First-principles data

## B1 CaSe, at a pressure of 1.5 GPa
DFT-HSE06 results
theoretical smallest direct gap: 4.047 eV
lab value: CaSe (NaCl type, Fm-3m) at ambient pressure: smallest direct gap 4.9 eV (single crystal, 2 K, direct gap at X point)

## rhombohedral ordered Mg0.5Zn0.5O in R3m, #160, +1.5% equibiaxial strain in (0001)
HSE06@PBE results
theoretical smallest direct gap: 3.417 eV
lab value: Mg0.5Zn0.5O (alloy, P63mc): band gap 4.5 eV (film)

## rhombohedral PbSnTe2 in R-3m, #166
HSE06@PBE results
theoretical smallest direct gap: 0.534 eV

## cubic Mg2SiO4 in Fd-3m, #227
revPBE+D3(BJ) results
theoretical smallest direct gap: 5.187 eV
lab value: Mg2SiO4 (forsterite, Pnma): band gap 7.8 eV

## antifluorite K2O in Fm-3m, #225
PBE0 results
theoretical smallest direct gap: 4.425 eV

## LiAsF6 in R-3
DFT-PBEsol results
theoretical smallest direct gap: 5.304 eV

## cubic BAs, biaxially strained by +2.4% in the (001) plane, cell otherwise fixed
GFN1-xTB (tight binding) results
theoretical smallest direct gap: 3.116 eV
lab value: unstrained BAs (F-43m): smallest direct gap 4.12 eV (298 K, ellipsometry)

## B1 PbS, at a pressure of 1 GPa
GW (G0W0 from PBEsol) results
theoretical smallest direct gap: 0.537 eV
lab value: PbS (rocksalt, Fm-3m) at ambient pressure: smallest direct gap 0.41 eV (300 K, direct)

## cubic Tl3TaS4 in I-43m, #217
HSE06@PBE results
theoretical smallest direct gap: 3.341 eV
lab value: band gap 2.7 eV (optical absorption edge)

## antifluorite Li2Se
PBEsol+SOC results
theoretical smallest direct gap: 3.231 eV

## trigonal In2AlN3 in P-3m1, #164
DFT-HSE06 results
theoretical smallest direct gap: 2.333 eV

## rhombohedral TiSiC2 in R3m, #160
PBE0 results
theoretical smallest direct gap: 2.908 eV

## rhombohedral Ca2PI in R-3m, #166, -1.6% equibiaxial strain in (11-20)
DFT-PBEsol results
theoretical smallest direct gap: 1.650 eV

## wurtzite AlN in P6_3mc, #186, under uniaxial strain of -0.75% in the [11-20] direction
GW (G0W0 from PBEsol) results
theoretical smallest direct gap: 5.822 eV
lab value: unstrained AlN (2H, P63mc): band gap 6.2 eV (direct)

## monoclinic ZrO2, at a pressure of 6 GPa
HSE06@PBE results
theoretical smallest direct gap: 5.948 eV
lab value: ZrO2 (monoclinic, P21/c) at ambient pressure: smallest direct gap 5.3 eV (electron energy loss spectroscopy)

## tetragonal GeO2
LAK results
theoretical smallest direct gap: 2.641 eV
lab value: band gap 4.68 eV (rutile)

## rock salt NaF, at a pressure of 3 GPa
GW (G0W0 from PBE) results
theoretical smallest direct gap: 11.06 eV
lab value: NaF (Fm-3m) at ambient pressure: band gap 11.5 eV

## orthorhombic ordered Si0.5Ge0.5 in Pmma, #51, -1.5% equibiaxial strain in (001)
GW (G0W0 from PBE) results
theoretical smallest direct gap: 1.119 eV

## anatase TiO2, +1.5% equibiaxial strain in (110)
DFT-PBEsol results
theoretical smallest direct gap: 2.367 eV
lab value: unstrained TiO2 (anatase, I41/amd): smallest direct gap 3.5 eV

## trigonal InBPSb in P3m1, #156
DFT (LDA) results
theoretical smallest direct gap: 0.699 eV

## spinel MgRh2O4
DFT-PBE results
theoretical smallest direct gap: 1.155 eV

## hexagonal BN in P-6m2, #187, biaxially strained by -3% in the (0001) plane, cell otherwise fixed
GW (G0W0 from PBE) results
theoretical smallest direct gap: 6.458 eV
lab value: BN (hexagonal (h-BN), P63/mmc): smallest direct gap 6.4 eV (film, 300 K, photocurrent spectroscopy)

## wurtzite ZnO in P63mc, -0.75% biaxial strain in the (0001) plane
HSE06@PBE results
theoretical smallest direct gap: 2.577 eV
lab value: unstrained ZnO (wurtzite, P63mc): band gap 3.37 eV (bulk)

## tetragonal ordered InP0.75As0.25 in I-42m, #121
revTPSS results
theoretical smallest direct gap: 0.527 eV

## RbLiO in P4/nmm
PBEsol0 results
theoretical smallest direct gap: 2.988 eV

## zinc-blende AlP in F-43m, +2% biaxial strain in the (001) plane
B3LYP results
theoretical smallest direct gap: 4.482 eV
lab value: unstrained AlP (F-43m): smallest direct gap 3.62 eV

## rhombohedral ordered In0.5Al0.5N in R-3m, #166
LAK results
theoretical smallest direct gap: 3.229 eV
lab value: In0.5Al0.5N (alloy, wurtzite, P63mc): optical gap 2.56 eV (film, sputtered on sapphire, degenerate n-type 10^20-10^21 cm-3, Burstein-Moss shifted)

## rhombohedral NaInSe2 in R-3m, #166, -3.6% equibiaxial strain in (0001)
DFT-PBE results
theoretical smallest direct gap: 1.299 eV

## half-Heusler TiPtGe in F-43m, at 6 GPa
GW (G0W0 from PBEsol) results
theoretical smallest direct gap: 2.316 eV

## rhombohedral CaB2SnO6 in R-3, #148
DFT (LDA) results
theoretical smallest direct gap: 4.089 eV

## tetragonal AlB3N4 in P-4m2, #115, biaxially strained by -2.25% in the (100) plane, cell otherwise fixed
GFN1-xTB (tight binding) results
theoretical smallest direct gap: 2.531 eV

## LiI in Fm-3m, -0.75% biaxial strain in the (001) plane
GW (G0W0 from PBE) results
theoretical smallest direct gap: 6.116 eV
lab value: unstrained LiI (NaCl structure, Fm-3m): band gap 6.1 eV